Crystal  Symmetry  Case  Method  Calculated band gap [eV]  experimental value
CuMn2BiTe4  Cm  -  DFT-LDA  0.0  -
NbPI  P-6m2  under 1.5 GPa pressure  rev-vdW-DF2  0.0  -
AgInSeS  I212121  +2% biaxial strain in the (010) plane  HSE06@PBE  1.0  -
WSSe  P3m1  -  PBE+D3(BJ)  0.7  WSSe (P3m1): optical gap 1.84 eV (film, 1 layer, photoluminescence band centre)
PbRuO3  Pm-3m  at 2.5 GPa  HSE  0.0  -
ordered AlAs<sub>0.5</sub>Sb<sub>0.5</sub>  R3m  biaxially strained by +0.5% in the (0001) plane  HSE06@PBE  1.0  -
anti-Ruddlesden–Popper Ba<sub>4</sub>As<sub>2</sub>O  I4/mmm  -  GGA-PBE  0.7  -
Ba<sub>2</sub>CaReS<sub>6</sub>  I4/m  uniaxially strained by -1% along [001]  rev-vdW-DF2  0.0  -
ilmenite-type MnGeO<sub>3</sub>  -  biaxially strained by +0.8% in the (0001) plane  GGA-PBE  1.0  -
ordered NiS<sub>0.5</sub>Se<sub>0.5</sub>  P4mm  -  r²SCAN  0.0  -
Sr2MnO4  I4/mmm  -  GGA-PBE  0.6  -
SnHfSi<sub>2</sub>Se<sub>8</sub>  Pmmm  -  WC  0.0  -
rutile TiO<sub>2</sub>  P4<sub>2</sub>/mnm  -3% (001) biaxial strain, out-of-plane dimension fixed  GW (G0W0@PBE)  3.3  unstrained TiO2 (rutile, P42/mnm): band gap 3.0 eV
BiRuAl<sub>2</sub>O<sub>6</sub>  R3  under 5 GPa pressure  WC  0.0  -
CeOTe  F-43m  -  B3LYP  1.8  -
cubic SrTiO3  Pm-3m  +1.2% uniaxial strain along [111]  revPBE  1.9  unstrained SrTiO3 (Pm-3m): band gap 3.2 eV (298 K)